Calculated properties

At the GGA-PBEsol level, ordered Sn₀.₂₅Si₀.₇₅O₂ (space group Immm, No. 71) (+1.5% biaxial strain in the (010) plane) shows an average volume per atom of 9 Å³/atom.

According to LDA+U, Li2CoTiO4 (space group P-1) has a net magnetic moment μ of 0.4 μ_B/atom.

At the rev-vdW-DF2 level, Sn₄WS₂Se₈ (space group P3m1, No. 156) shows an average volume per atom of 25 Å³/atom.

At the GGA-PBEsol level, cotunnite-type PbBr₂ (space group Pnma, No. 62) shows an average volume per atom of 30 Å³/atom. As measured, PbBr2 (Pnma) has a volume of 30.32 Å³/atom (diffraction).

According to GGA-PBE, MnFeAs (space group P6̄2m, No. 189) has a net magnetic moment μ of 1.5 μ_B/atom.

According to GFN1-xTB (tight binding), ordered Ge₀.₂₅Si₀.₇₅ (space group P4̄m2, No. 115) has a compression modulus of 81 GPa.

According to GGA-PBEsol, fluorite-type LaH₂ (started as I4/mmm) has a DOS near EF (about ±0.2 eV) of 0.314 states/eV per atom, an avg. Fermi velocity vF of 5.126 10⁵ m/s and an energy difference ΔE with respect to the fluorite structure of 1.02 meV atom⁻¹.

According to WC, ordered Ta₀.₅Nb₀.₅N (space group C2, No. 5) (-3.6% uniaxial strain along [100]) (remark: doubtful: the gap is so narrow that the bands may be inverted) has a direction-averaged hole mass mh (harmonic mean) of 0.741 m0.

According to PET-OMAD-S (machine-learned potential), Ge₂Sc₂S₂Te₃ (space group Cm, No. 8) (at 1.5 GPa) has an average volume per atom of 24 Å³/atom.

At the GFN1-xTB (tight binding) level, Ag₃CuI₄ (space group R3̄m, No. 166) shows a compression modulus of 62 GPa.

According to PBE+D3(BJ), Cd₃SeTe₂ (space group Imm2, No. 44) has an electron effective mass m* of 0.06 m0.

According to GGA-PBEsol, ordered Hg₀.₂₅Zn₀.₇₅S₀.₅Se₀.₅ (space group Amm2, No. 38) has an average volume per atom of 22 Å³/atom.

At the r²SCAN+D3(BJ) level, Ag₂Bi₂SO₃ (space group Imm2, No. 44) shows an average volume per atom of 18 Å³/atom.

According to GGA-PBEsol, Pt₃NiV₂Si₂ (space group Pm, No. 6) has a net magnetic moment μ of 0.1 μ_B/atom.

According to GGA-PBEsol, a sheet of HfTaSn2S8 (+1.5% biaxial strain in its plane) has a DOS near EF (about ±0.2 eV) of 0.147 states/eV per atom, a strain energy per atom of 4.361 meV atom⁻¹ and a mean normal membrane stress (tension positive) of 1.259 N/m.

According to GGA-PBEsol, B2 PdCu (space group Pm-3m) has an average volume per atom of 13 Å³/atom. As measured, it has a volume of 13.34 Å³/atom (diffraction).

At the RPBE level, ordered Ba₀.₅Sr₀.₅VS₃ (space group P6̄m2, No. 187) shows a computed bandgap energy of 0.0 eV.

At the PET-OMAD-S+D3(BJ) (machine-learned potential) level, ordered Hg₀.₅Zn₀.₅S (space group P3m1, No. 156) shows an average volume per atom of 21 Å³/atom.

According to GGA-PBE, FeCo₇ (space group Cmm2, No. 35) (+1% uniaxial strain along [010]) has a net magnetic moment μ of 1.7 μ_B/atom.

At the PET-OMat-S (machine-learned potential) level, Pd₄InBi (space group P6̄m2, No. 187) shows an average volume per atom of 18 Å³/atom.

According to revPBE, WP (space group P6̄m2, No. 187) has an E_form of -0.4 eV atom⁻¹.

At the GGA-PBEsol level, V₃O₄ (space group Fd3̄m, No. 227) (+2.4% biaxial strain in the (001) plane) shows a DOS near EF (about ±0.4 eV) of 0.838 states/eV per atom, a spin polarization P close to the Fermi level of 62.10 %, a largest on-site spin moment of 2.035 μB and a half-trace of the in-plane stress tensor (compression negative) of -0.130 GPa.

At the LDA level, NbC (space group P63/mmc) shows an average volume per atom of 13 Å³/atom. Experiment gives NbC (Fm-3m) a volume of 11.16 Å³/atom (diffraction).

At the GFN1-xTB (tight binding) level, SiC (space group Cm, No. 8) shows an average volume per atom of 11 Å³/atom. In experiments on SiC (R3m), the volume is 10.33 Å³/atom (diffraction).

At the LDA level, NaTaSeS (space group P-6m2) shows a C33 of 137.0 GPa, a C44 of 44.35 GPa, a Poisson's ratio νH in the Hill approximation of 0.238, a vL (polycrystal) of 4.620 km/s, an aggregate shear-wave velocity VS of 2.708 km/s and an elastic Debye temperature θD of 340.7 K.

At the GGA-PBEsol level, C15 TiCo₂ (space group Fd3̄m, No. 227) (+3% uniaxial strain along [001]) shows a mass density of 7.697 g/cc, a mean nearest-neighbour distance of 2.435 Å, a shortest Co–neighbor distance in the first coordination shell of 2.300 Å, a maximum first-shell Co–neighbour separation r_max of 2.345 Å and an average lateral strain of -0.895 %.

According to SevenNet-l3i5 (machine-learned potential), HfSiO₄ (space group Cmmm, No. 65) has a frequency of the lowest Γ-point optical mode (negative values denote imaginary frequencies) of 162.0 cm-1.

According to LDA, AuInI4 (space group P-3m1) has a DOS near EF (about ±0.4 eV) of 0.754 states/eV per atom.

At the GGA-PBE level, Lu₃TaO₇ (space group Cmmm, No. 65) (remark: doubtful) shows a direction-averaged hole mass mh (harmonic mean) of 0.733 m0.

According to GGA-PBE, InHg₃O₂ (space group Pmma, No. 51) has a mass density of 8.899 g/cc, a mean nearest-neighbour distance of 2.253 Å, a cell parameter a of 7.151 Å, a unit-cell edge length b of 6.350 Å, a length of lattice vector c of 6.152 Å and a mean bond length between the Hg site and its 2 nearest neighbours of 2.625 Å.

At the GGA-PBE level, HfVN2 (space group Pmmm) (-0.75% biaxial strain in the (001) plane) shows an average volume per atom of 11 Å³/atom.

According to GGA-PBEsol, ordered Cd₀.₇₅Mg₀.₂₅S (space group Cmmm, No. 65) has an E_form of -0.8 eV atom⁻¹.